Computed values

compound & space group & case & functional & result & expt. \\
\hline
CsLiSiTe3 & C2221, No. 20 & - & r²SCAN+rVV10 & enthalpy of formation -0.74 eV per atom & - \\
Lu2Cu6ScIn3O12 & P-31m, No. 162 & - & r²SCAN+U & average volume per atom 13.8 Å3/atom & - \\
ottemannite Sn2S3 & Pnma & - & HSE & calculated minimum direct band gap 1.32 eV; calculated energy gap including spin-orbit interaction 1.24 eV & band gap = 1.15 eV (powder, optical measurement) \\
Pt4SeS3 & P-42m & (110) surface & r²SCAN & surface formation energy 1.18 J m-2 & - \\
LiGeAsO5 & C2/m, No. 12 & - & r²SCAN & average volume per atom 10.7 Å3/atom & - \\
calcite-type gallium borate & - & - & HSE & net magnetic moment μ 0.00 μ_B/atom & - \\
CrTc2C2 & P63/mmc, No. 194 & - & r²SCAN & net magnetic moment μ 0.00 μ_B/atom & - \\
Cd2AuInTe4 & I-42m, No. 121 & - & HSE & calculated Eg 0.76 eV & - \\
CuSc2Te4(310) surface & Fd-3m, No. 227 & - & r²SCAN & surface formation energy 0.42 J m-2 & - \\
NbC8(10-12) surface & P6/mmm, No. 191 & - & r²SCAN & work function φ 4.40 eV & - \\
columbite-type nickel metavanadate(310) surface & Pbcn, No. 60 & - & r²SCAN+U & surface formation energy 0.80 J m-2 & - \\
lithium tungsten oxide & C2, No. 5 & - & r²SCANh, of the electrons alone, at long wavelengths & linear birefringence 0.132; real part of the refractive index 1.903 & Li2WO4 (R-3): refractive index = 1.658 (powder, at 589 nm, in the basal plane, grain immersion) \\
ReOsGaAl2Si & C2 & - & HSEsol & calculated minimum direct band gap 1.66 eV; calculated energy gap including spin-orbit interaction 1.22 eV; density 10.93 g/cm^3; formation energy ΔEcp relative to the most competing phases 68 meV/atom & - \\
layered LiCoO2 & R-3m & - & r²SCAN+U & modulus of elasticity in shear 105 GPa; E 260 GPa & shear modulus = 80 GPa (pulse-echo ultrasound), Young's modulus = 191 GPa (nanoindentation) \\
LiCu4B10C10N10I5 & P1, No. 1 & gap: HSE06, wavelength: 589, thickness: 500 & r²SCAN+rVV10 with independent particles and HSE06's gap, where absorption reaches 1 per μm & photon energy at α = 1 × 10⁴ cm⁻¹ 0.85 eV & - \\
Sr4AlNbO8 & P21/c, No. 14 & - & G0W0@r²SCAN & calculated Eg^dir (G0W0, no excitonic effects) 5.52 eV & - \\